Computed values

Ga₂Se₂Te (R3̄m, #166), +1% biaxial strain parallel to (0001); DFT (LDA); volume 22.5 Å³/atom; vs experiment: unstrained Ga2Se2Te (I41md): volume = 28.26 Å³/atom (diffraction)